Calculated properties

Measurements on unstrained Ca1 P2 Zn2 (P-3m1) find a volume of 19.31 Å³/atom (diffraction). When Ca1 P2 Zn2 (space group #164) (uniaxial strain ∥ [11-20]: +1.5%) is calculated with r2SCAN, the mean atomic volume is 19.2 Å^3/atom.